Simulation summary

crystal & symmetry & functional & remark & theoretical band gap E$_g$ [eV] & expt. \\
\hline
In2GaAlSb4 & Pm & LAK & doubtful: the gap is so narrow that the bands may be crossed or inverted & 0.1 & - \\
K$_2$ZnTe$_2$ & Ibam & DFT-PBEsol & - & 2.0 & band gap 3.0 eV (powder, optical) \\